1. rhombohedral ordered CoGe0.25Si0.75 (R3), -0.75% biaxial strain in the (0001) plane: PET-OMAD-S (machine-learned potential) average volume per atom 10.8 A^3/atom
2. monoclinic Pb4GeSe3Te2 (Cm): PET-OMAD-S (machine-learned potential) average volume per atom 29.1 A^3/atom
3. cubic CoPtAl intermetallic (F-43m): PBEsol average volume per atom 15.8 A^3/atom
4. hexagonal MoReSe4 (molybdenum rhenium selenide) (P-6m2): rev-vdW-DF2 average volume per atom 20.3 A^3/atom
5. monoclinic ordered ZnS0.75Se0.25 (Pm), +0.75% uniaxial strain along [001]: PET-OMat-S (machine-learned potential) average volume per atom 21.1 A^3/atom
6. monoclinic ordered Cd0.125Hg0.25Zn0.625S (Pm): PET-OMat-S (machine-learned potential) average volume per atom 22.5 A^3/atom
7. Cu (Fm-3m): revTPSS average volume per atom 11.3 A^3/atom; vs experiment: volume = 11.81 Å³/atom (diffraction)
8. Zr3TeSe3S2 (R3): PBEsol average volume per atom 25.2 A^3/atom